Simulation summary

Within HSE03, hematite (ferric oxide) (remark: doubtful: the run may have ended in a false, metastable or unconverged electronic or spin state) is found to have a calculated smallest direct gap of 2.951 eV and a largest spin moment on one atom of 4.174 μB. Experimentally, Fe2O3 (R-3c) has a smallest direct gap of 2.58 eV (corundum, photoelectrochemical spectral response) and an ordered moment of 4.9 μB (hematite, for Fe, bulk).

Within DFT (PBEsol), Ga2O5Ti in No. 15 (+1.6% uniaxial deformation along [010]) is found to have a calculated smallest direct gap of 2.407 eV.

Within hybrid DFT (HSE06), ordered Cd0.5Zn0.5Se0.5Te0.5 in No. 156 is found to have a calculated smallest direct gap of 0.467 eV.

Within HSE06@PBE, Ba2BiO6Ta in No. 87 (-1.2% uniaxial deformation along [001]) is found to have a calculated smallest direct gap of 3.743 eV. In the lab, Ba2BiO6Ta (R-3) shows a band gap of 3.2 eV (film, 40 nm, optical absorption).